Computed values

| Formula | Space group | Theory | Result | measured |
|---|---|---|---|---|
| Sc4MoAl3 | I4/mmm, No. 139 | PBEsol | formation energy -0.4 eV per atom | - |
| rock-salt CaTe | - | vdW-DF3-opt2 | theoretical VBM–CBM gap 1.4 eV | optical gap = 4.1 eV |